compound & space group & system & method & remark & result & measured \\
\hline
monoclinic Mg₂Cd₄TeSSe₄ & #12 & - & SevenNet-l3i5 (machine-learned potential) & - & lowest zone-center optical phonon frequency (negative if imaginary) 33.85 1/cm & - \\
cubic boron nitride & - & - & rVV10 & - & total energy with respect to the P63/mmc structure 93.89 meV/atom & - \\
VNIBr3 & P-1 & - & r2SCAN+D3(BJ) & doubtful: it relaxed to a cell whose proportions differ from the given one's by over 8% & m_e* 5.86 m0 & - \\
CaRhSn & P4/nmm & - & r2SCAN & - & unit cell dimension a 4.445 Å; c lattice constant 7.049 Å; ρ_calc 6.239 g/cm^3; nearest-neighbor distance averaged over all atoms 2.818 Å & - \\
rhombohedral KSbTe₂ & #166 & - & PBEsol & - & bulk modulus B_0 29 GPa & - \\
monoclinic LaBiO₄ & #15 & - & MVS & - & m_e* 0.47 m0 & - \\
tetragonal ordered In₀.₅Al₀.₅Bi & #122 & - & r2SCAN & - & ρ_calc 6.598 g/cm^3; nearest-neighbor distance averaged over all atoms 2.802 Å; unit cell dimension a 6.561 Å; c lattice constant 13.09 Å; mean distance between the aluminum site and the 4 closest atoms 2.762 Å & - \\
tetragonal PtPd₂Si₂ & #127 & - & MACE-MPA-0 (machine-learned potential) & - & lowest zone-center optical phonon frequency (negative if imaginary) 28.08 1/cm & - \\
CuBS2 & I-42d & +1% uniaxial strain along [110], other dimensions held & HISS & - & calculated E_g^dir 3.228 eV & unstrained CuBS2 (I-42d): band gap 3.61 eV (powder, UV-Vis diffuse reflectance) \\
hexagonal gallium(III) sulfide & - & +2% biaxial strain in the (11-20) plane & HSEsol & - & calculated E_g^dir 2.735 eV & unstrained Ga2S3 (monoclinic, Cc): band gap 3.05 eV (single crystal, 300 K, thermoreflectance) \\
tetragonal Cu₂InGaTe₄ & #82 & +2.25% biaxial strain in the (110) plane & HSE06 & - & atomic volume 30.0 Å^3/atom & - \\
cubic HfFeCoGa & #216 & - & r2SCAN & - & formation enthalpy -0.27 eV atom⁻¹ & - \\
rhombohedral CuTaO₃ & #167 & - & PBEsol & - & G_Hill 55.25 GPa; Young's modulus (Voigt–Reuss–Hill average) 153.8 GPa; c11 364.4 GPa; c12 204.1 GPa; c13 181.7 GPa & - \\
trigonal Zr₃C₂N & #164 & - & r2SCAN & - & unit cell dimension a 3.304 Å; c lattice constant 8.096 Å; ρ_calc 6.761 g/cm^3; nearest-neighbor distance averaged over all atoms 2.316 Å & - \\
Cs2LiYBr6 & Fm-3m & - & r2SCAN & - & atomic volume 33.9 Å^3/atom & - \\
orthorhombic Cd₂HgMgS₄ & #25 & - & r2SCAN+D3(BJ)+SOC & - & atomic volume 24.4 Å^3/atom & - \\
orthorhombic Pb₃S₂Se & #71 & - & LDA & without LO-TO splitting & highest Γ-point phonon frequency 207 1/cm & - \\
hexagonal BaAuIn & #187 & - & LDA & - & lowest zone-center optical phonon frequency (negative if imaginary) 66.81 1/cm & - \\
monoclinic ordered Hf₀.₅Ti₀.₅O₃ & #6 & - & AK13 & - & ε_∞ (isotropic average) 4.180; isotropically averaged refractive index n(λ → ∞) 2.044 & - \\
cubic Au₇Co & #225 & - & PBEsol & not the ground state & calculated VBM–CBM gap 0.00 eV & - \\
tetragonal NaLaHfO₄ & #129 & on the lattice of NaLaTiO4 & r2SCAN & - & lowest zone-center optical phonon frequency (negative if imaginary) -45.90 1/cm; ε_∞ (isotropic average) 3.815; isotropically averaged refractive index n(λ → ∞) 1.953; birefringence (n_e − n_o) -0.033 & - \\
trigonal Hf₂SnSSe₅ & #156 & +2.4% uniaxial strain along [11-20] & HSE06+D3(BJ) & without LO-TO splitting & highest Γ-point phonon frequency 308 1/cm & - \\
tetragonal Cu₄Sn & #87 & +1.6% biaxial strain in the (001) plane & r2SCAN & without LO-TO splitting & highest Γ-point phonon frequency 198 1/cm & - \\
hexagonal molybdenum disulphide (MoS₂) & #186 & - & rVV10 & - & lowest zone-center optical phonon frequency (negative if imaginary) 33.89 1/cm & - \\
tetragonal BaAu₂Sn₂ & #139 & +1.5% shear strain between [110] and [001] & r2SCAN & - & electronic DOS in a window of about ±0.2 eV centered on the Fermi energy 0.428 states/eV per atom; total energy per atom referenced to zero strain 0.513 meV/atom; σ_shear 0.434 GPa & - \\
orthorhombic Mo₂Sn₃Pb & #42 & - & r2SCAN & - & atomic volume 21.3 Å^3/atom & - \\
cubic MgPdAgIn & #216 & - & MS-B86bl & - & atomic volume 17.6 Å^3/atom & - \\
tetragonal MgMnSn & #129 & - & PET-OMat-S (machine-learned potential) & - & G_Hill 18.43 GPa; Young's modulus (Voigt–Reuss–Hill average) 47.59 GPa; c11 65.31 GPa; c12 15.73 GPa; c13 23.25 GPa; c33 94.09 GPa & - \\
monoclinic K₂PdO₃ & #12 & - & SOGGA11 & - & m_e* 3.34 m0 & - \\
monoclinic Cd₂SrWO₆ & #12 & - & LDA & - & calculated VBM–CBM gap 1.76 eV & - \\
tetragonal RhPt₂Sn & #123 & +1.2% uniaxial strain along [110] & r2SCAN-L & - & electronic DOS in a window of about ±0.2 eV centered on the Fermi energy 0.690 states/eV per atom; mean carrier speed at the Fermi energy 2.854 10⁵ m/s & - \\
trigonal MoSiGe & #153 & at 6 GPa & HSE06 & - & unit cell dimension a 4.628 Å; c lattice constant 6.603 Å; ρ_calc 7.998 g/cm^3; nearest-neighbor distance averaged over all atoms 2.570 Å; distance from silicon to the closest atom in its first coordination shell 2.569 Å; longest Si–X distance (X = first-shell neighbor) 2.685 Å & - \\